{"compound": "YWN3", "space_group": "Pmc21", "method": "PBEsol", "volume [A^3/atom]": 12.7}
{"compound": "BaCoNiP2", "space_group": "I-4m2", "method": "HSE06", "remark": "doubtful: it includes the strain energy of another functional's geometry", "formation enthalpy [eV/atom]": -0.67}
{"compound": "La3Pt2Ge4", "space_group": "C2/m", "method": "r²SCAN", "cell parameter a [angstrom]": 11.47, "unit-cell edge length b [angstrom]": 4.344, "length of lattice vector c [angstrom]": 8.571, "conventional unit cell angle β [deg]": 100.7}
{"compound": "Mg5Pd2Cu", "space_group": "Pbam", "system": "Ca substituting for Mg (13-fold site), 1 in 20", "method": "PBEsol", "substitutional energy [eV]": 0.43}
{"compound": "MgIn8", "space_group": "I4/mmm", "method": "PET-OMAD-S (machine-learned potential)", "remark": "doubtful: it relaxed to a cell whose proportions differ from the given one's by over 8%", "G_Hill [GPa]": 6.27, "Hill-averaged Young's modulus [GPa]": 17.92, "elastic stiffness coefficient c11 [GPa]": 52.84, "elastic stiffness coefficient c12 [GPa]": 32.08, "elastic stiffness coefficient c13 [GPa]": 39.87, "elastic stiffness coefficient c33 [GPa]": 44.30}
{"compound": "Ba2IrO6(110)", "space_group": "Fm-3m", "system": "5.7 Å slab", "method": "HSE06", "calculated bandgap [eV]": 0.00}
{"compound": "Y7TaIr6Au2", "space_group": "I4mm", "system": "two dopants in close proximity", "method": "HSE06", "remark": "doubtful: it includes the strain energy of another functional's geometry", "pair interaction energy E_int (negative values indicate attraction) [eV]": -0.694}
{"compound": "HgTeCl", "space_group": "P-1", "method": "mBEEF", "harmonic average of the effective mass of holes over crystal directions [m₀]": 0.278}
{"compound": "LiLuS2", "space_group": "I41/amd", "method": "MACE-MPA-0 (machine-learned potential)", "bulk modulus B [GPa]": 55}
{"compound": "LaTiPt2Zn(100)", "space_group": "I-4m2", "system": "6.0 Å slab", "method": "PBEsol", "surface energy γ [J/m^2]": 1.48}
{"compound": "CaF2", "space_group": "Fm-3m", "system": "(311) surface, 8.2 Å film", "observed": "bulk CaF2 (Fm-3m): band gap = 12.0 eV", "method": "HSE06", "calculated bandgap [eV]": 7.27}
{"compound": "α-HoSF(100)", "system": "7.5 Å slab", "method": "r²SCAN", "remark": "doubtful: the cell isn't fully relaxed", "largest atomic spin magnetic moment [Bohr magnetons]": 3.913}
{"compound": "MgZnSSe(10-10)", "space_group": "P63mc", "system": "10.4 Å slab", "method": "PBEsol", "electron affinity [eV]": 3.86}
{"compound": "ScZrS", "space_group": "P4/nmm", "system": "(100) surface, 3.6 Å film", "method": "HSE06", "remark": "doubtful: it includes the strain energy of another functional's geometry", "surface energy γ [J/m^2]": 1.40}
{"compound": "In5Ga2P4As3", "space_group": "Cm", "system": "neutral P vacancy (site 4 of 4), 42-atom cell", "method": "r2SCAN+rVV10", "calculated energy gap between occupied and unoccupied states [eV]": 0.000}
{"compound": "AgCu2O4", "space_group": "C2/c", "system": "Zn substituting for Cu, 1 in 8", "method": "r2SCAN+SOC", "electronic DOS in a window of about ±0.4 eV centered on the Fermi energy [states/eV per atom]": 0.351}